## rubidium hexabromostannate (P4/mnc, no. 128)
DFT (PBE) results
enthalpy of formation: -1.2 eV atom⁻¹

## CsPdF3 (cesium palladium fluoride) (I4/mcm, no. 140)
r2SCAN+rVV10 results
enthalpy of formation: -2.1 eV atom⁻¹

## Rb3AlF6 (rubidium aluminum fluoride) (C2/m, no. 12)
DFT (r2SCAN) results
magnetic moment per atom: 0.0 μB per atom

## LuCu5S4 (P2/c)
hybrid DFT (HSE06) results
theoretical energy band gap: 2.3 eV

## YbF2 (Fm-3m)
r2SCAN+rVV10 results
atomic volume: 14 A^3/atom

## BaNdMn2O5 (P4/mmm)
DFT (r2SCAN) results
atomic volume: 13 A^3/atom

## ScVO(BO3) (Pnma, no. 62)
DFT (r2SCAN) results
mass per unit volume: 3.86 g/cm3
E_coh: 6.71 eV atom⁻¹

## AgGaP2Se6 (P-31c, no. 163)
DFT (r2SCAN) results
mass per unit volume: 4.77 g/cm3
E_compound − E_competing phases: 21 meV/atom
E_coh: 3.04 eV atom⁻¹
expt.: AgGaP2Se6 (β, trigonal): density = 5.05 g/cm³ (calculated from lattice parameters, X-ray density)

## Hf-Ru-Al compound Hf2RuAl3 (R-3m, no. 166)
DFT (PBE) results
magnetic moment per atom: 0.0 μB per atom

## rock-salt europium(II) oxide
hybrid DFT (HSE06) results
theoretical energy band gap: 0.2 eV
expt.: band gap = 1.12 eV

## NdCu2Si2 (neodymium copper silicide) (I4/mmm, no. 139)
DFT (r2SCAN) results
mass per unit volume: 6.65 g/cm3
E_compound − E_competing phases: -98 meV/atom
electronic density of states at the Fermi level N(E_F): 0.24 per eV per atom

## C14 VBe2 (P63/mmc)
DFT (PBE) results
theoretical energy band gap: 0.0 eV

## MnNb4N5 (manganese niobium nitride) (Pmm2, no. 25)
DFT (r2SCAN) results
site magnetic moment (max.): 3.85 Bohr magnetons
magnetic polarization J: 0.00 T
magnitude of the spin polarisation P at the Fermi energy: 0.0 %
ferromagnetic stabilization energy relative to the lowest competing magnetic order: -32 meV per magnetic atom

## RbPaS3 (rubidium protactinium sulfide) (I4/mcm, no. 140)
DFT (r2SCAN) results
E_compound − E_competing phases: -64 meV/atom

## CdCrSe2 (Cm)
DFT (r2SCAN) results
enthalpy of formation: -0.6 eV atom⁻¹

## Fe3VO7 (R3m)
r2SCAN+U results
magnetic moment per atom: 0.0 μB per atom